compound, symmetry, system, functional, remark, result, expt.
ZnSiO3, R32, -, PBE, -, static dielectric constant 20.0, -
Cu2CdSnO4, C2/m, -, MACE-MPA-0 (machine-learned potential), -, K0 93 GPa, -
Rb5Ca2As3, I4/mmm, -, r²SCAN, -, hole effective mass (harmonic mean over directions) 0.641 m₀; Voigt–Reuss–Hill shear modulus 12.88 GPa; Young's modulus (Voigt–Reuss–Hill average) 32.09 GPa; elastic stiffness coefficient c11 41.15 GPa; elastic stiffness coefficient c12 14.26 GPa; elastic stiffness coefficient c13 10.80 GPa, -
WMoGeSi3, Amm2, "(010) face, 6.8 Å film", r2SCAN+rVV10, -, calculated energy gap 0.00 eV, -
alpha-SrSi2, -, "(001) face, 9.7 Å film", r²SCAN, -, electron work function 3.58 eV, -
Mg2Zn2SnSiO8, Imm2, -, r2SCAN+D3(BJ)-ATM, -, formation enthalpy -2.33 eV per atom, -
Mg2TiGeO6, R3, -, rigid-ion Morse (force field), -, "Voigt–Reuss–Hill shear modulus 84.60 GPa; Young's modulus (Voigt–Reuss–Hill average) 218.7 GPa; highest Γ-point phonon frequency of the simulation cell 830.8 cm^-1; energy of mixing ΔE_mix (reference states: MgGeO3 and MgTiO3, both in space group R-3) 3.220 meV per atom; νH 0.292; vL (polycrystal) 8.190 km/s", -
TaNbW2Si8, P-1, -, r²SCAN, -, K0 208 GPa, -
NaLiC2, Imm2, "(100) face, 4.1 Å film", PBE, -, specific surface energy 0.24 J m-2, -
high-temperature BaGeO3, -, -, PBEsol, -, average volume per atom 16.8 Å³/atom, -
L10-ordered MnGa, -, "(110) face, 7.7 Å film", AM05, doubtful: it includes the strain energy of another functional's geometry, specific surface energy 1.85 J m-2, -
2H β-GaSe, -, "atomically thin sheet, 1 layer", MACE-MPA-0+D3(BJ) (machine-learned potential), -, energy of cleavage 0.33 J m-2, -
InGaAsSb, R3m, "(11-20) face, 6.5 Å film", PBEsol, -, specific surface energy 0.45 J m-2, -
InGaPAs, R3m, "neutral P-on-Ga antisite, 28-atom cell, from the pure elements", PBE, -, formation energy E_f 2.23 eV, -
MgZnGe2O6, R3, -, r²SCAN, -, formation enthalpy -2.05 eV per atom, -
AlCl3, C2/m, -, PBE+D3(BJ), -, cell length a 5.932 Å; b lattice parameter 10.27 Å; lattice parameter c 6.166 Å; density ρ 2.483 g/cm3; average nearest-neighbour interatomic distance 2.329 Å; interaxial angle β in the conventional cell 108.2 °, "a = 5.914, b = 10.234, c = 6.148 Å (diffraction structure refinement, on the paper's own axes), density 2.4 g/cm³ (293 K, from specific gravity)"
NbW3Se8, Pmm2, "point defect V_Se⁰ (site 1 of 4), 24-atom cell, from the pure elements", PBE+D3(BJ), -, formation energy E_f 3.40 eV, -
Sc4In2YGaN8, Immm, -, PET-OMAD-S+D3(BJ) (machine-learned potential), -, formation enthalpy -1.31 eV per atom, -
Al2InNP2, Pm, -, PBE0, -, calculated energy gap 1.67 eV, -
Ga2PAs, Pm, "point defect V_Ga⁰ (site 6 of 6), 24-atom cell, from the pure elements", LDA, doubtful: it includes the strain energy of another functional's geometry, formation energy E_f 3.92 eV, -
TiGeSi, C2/c, -, LDA, -, cell length a 4.844 Å; b lattice parameter 8.311 Å; lattice parameter c 4.914 Å; density ρ 5.730 g/cm3; average nearest-neighbour interatomic distance 2.545 Å; interaxial angle β in the conventional cell 119.5 °, -
Ge3Si3N8, C2, "point defect V_N⁰ (site 4 of 4), 28-atom cell", r²SCAN, -, mean outward relaxation of the nearest neighbours around the defect -0.044 Å; maximum change in position of a host atom 0.112 Å, -
SnMoS2Se2, P3m1, "point defect S_Mo⁰ (site 1 of 2), 36-atom cell", optB88-vdW, -, "near-Fermi-level density of states (DOS, window half-width ≈ 0.4 eV) 0.301 states/eV per atom", -
CuAl4, Immm, "point defect V_Cu⁰, 35-atom cell", PBEsol, -, mean outward relaxation of the nearest neighbours around the defect -0.006 Å; maximum change in position of a host atom 0.070 Å, -
Al4C2Si, R-3m, -, PBE, -, formation enthalpy 0.00 eV per atom, -
Be4ReGa, F-43m, "point defect Al_Ga, 1 in 4", PBE, doubtful: it includes the strain energy of another functional's geometry, ΔE_sub -0.92 eV, -
anatase (TiO2), -, "(110) face, 4.0 Å film", PBE, -, ionization potential 5.99 eV, "TiO2 (anatase, I41/amd): ionisation energy 7.3 eV (valence band maximum relative to vacuum)"
GeSn7, P-43m, "In substituting for Ge, 1 in 4", PET-OMat-S (machine-learned potential), -, ΔE_sub -0.10 eV, -
InGaPSb, P3m1, -, SevenNet-0 (machine-learned potential), -, average volume per atom 28.1 Å³/atom, -
Al2NP, R3m, "neutral N vacancy, 28-atom cell", PBEsol, "doubtful: the moment doesn't fit the electron count, so bands are partly filled on this k-mesh", total magnetization of the cell 0.789 μ_B; largest local spin magnetic moment μ_spin 0.036 μ_B, -
Li2BrI, P3m1, "point defect V_Li⁰ (next to 3 Br and 1 I), 36-atom cell, from the pure elements", r2SCAN+D3(BJ), doubtful: it includes the strain energy of another functional's geometry, formation energy E_f 4.23 eV, -
Si2CGe, P-4m2, "point defect V_C⁰, under -1% of biaxial strain in the (001) plane (on the ordered crystal's own axes), 32-atom cell", PBEsol, -, "near-Fermi-level density of states (DOS, window half-width ≈ 0.4 eV) 0.298 states/eV per atom", -